Simulation summary

Crystal, Space group, Theory, V/N [A^3/atom], experimental value
GaIn4P5, C2, HSE06, 24.5, -
RuFeTi2, Fm-3m, revTPSS, 13.4, -
VZnCuO4, R3, r²SCAN+U, 13.4, -
WVO4, Cmmm, r²SCAN+U, 10.9, -
Cs4GeSe4, P-43n, r²SCAN+rVV10, 40.0, -
AgCuSiTe3, Cc, r²SCANh, 28.0, -
C14 Co2Mg, -, r²SCAN, 13.1, -
HfTaN3, R-3, HSE06+D3, 11.7, -
Bi2MgO6, Pbcn, r²SCAN, 12.5, -
InNb8Sb, P4/m, r²SCAN, 18.8, -
Mg8AgLu2LiS12, P1, r²SCAN, 18.4, -
SnIn3Cu2, R3m, r²SCAN, 21.1, -
Cd4TeS3, P-4m2, r²SCAN, 27.6, -
PbRh2O4, P21/m, r²SCAN, 13.7, -
MoInS2, R-3m, r²SCAN+rVV10, 20.4, -
Tc2Cr3C4, P6_3/mmc, r²SCAN, 9.2, -
W2HgSmO8, P-1, r²SCAN+rVV10, 15.5, -
Sn3Th5B, P6_3/mcm, PBEsol, 27.1, -
Ga2GeTe, I-42d, r²SCANh, 26.3, -
ZrCoIn, P-62m, r²SCAN, 17.7, -
monoclinic NbTe2, -, r²SCAN+rVV10, 26.7, volume = 26.20 Å³/atom (diffraction)
VTa2B3O12, I4_1/amd, r²SCAN, 8.6, -
CoGe2, Fm-3m, r²SCAN, 14.7, -
BiMg3BaSb2Te, P-3m1, optB86b-vdW, 33.2, -